DFT results

GFN1-xTB (tight binding) gives Al4PAs3 [Pc] a lowest zone-center optical phonon frequency (negative if imaginary) of 49.03 cm-1.
r²SCAN predicts that NbWCN [Pmm2] (-1.5% biaxial strain in the (010) plane) (remark: without LO-TO splitting) has a highest optical phonon frequency at Γ of 685 cm-1.
PBE+D3(BJ) predicts that SnReS2Se2 [P3m1] (+1% biaxial strain in the (0001) plane) has a unit cell dimension a of 3.525 Å, a unit-cell parameter c of 11.82 Å, a crystallographic density D_x of 6.878 g/cm³, an average nearest-neighbor distance ⟨d_NN⟩ of 2.555 Å, a minimum distance from Se to its nearest neighbors of 2.557 Å and a distance from Se to its farthest first-shell neighbor of 2.708 Å.
PBE predicts that LuCo3B2 [P6/mmm] has an atomic volume of 10.6 Å^3/atom. Experimentally, LuCo3B2 (P6/mmm) has a volume of 10.77 Å³/atom (diffraction).
rev-vdW-DF2 gives Hf2ZrSSe5 [P3m1] ((0001) in-plane biaxial strain of +0.5%) a calculated E_g (direct) of 0.895 eV.
PBE gives Sr4MgHf3O10 [I-4m2] (remark: doubtful: it includes the strain energy of another functional's geometry) an E_f of -2.93 eV/atom.
r²SCAN gives Sr2ZrRuO6 [I4/m] ((001) in-plane biaxial strain of +3%) an atomic volume of 13.6 Å^3/atom.
EAM (force field) predicts that Co2NiAg [P3m1] (-0.5% uniaxial strain along [0001]) has an elastic strain energy of 0.178 meV per atom and an axial stress under uniaxial loading (tensile positive) of -0.904 GPa.
PBE+D3 gives ZnSnO2 [P4mm] a lowest zone-center optical phonon frequency (negative if imaginary) of 154.5 cm-1.
PBE predicts that galena (PbS) [Fm-3m] (initially in the B1 phase) has an atomic volume of 27.5 Å^3/atom. Experiment gives it a volume of 25.86 Å³/atom (120 K, diffraction).
rev-vdW-DF2 gives SrCaAsCl [Pmmm] a G_VRH of 27.35 GPa, a VRH Young's modulus of 66.45 GPa, a polycrystalline Poisson's ratio ν (Hill average) of 0.215, a longitudinal sound velocity v_l (polycrystalline) of 4.675 km/s, a S-wave velocity of the polycrystalline material of 2.817 km/s and an elastic-constant Debye temperature T_D of 303.0 K.
PBE gives Al4PN2Sb [P3m1] a density of electronic states g(E) within roughly 0.2 eV on either side of the Fermi level of 0.207 states/eV per atom.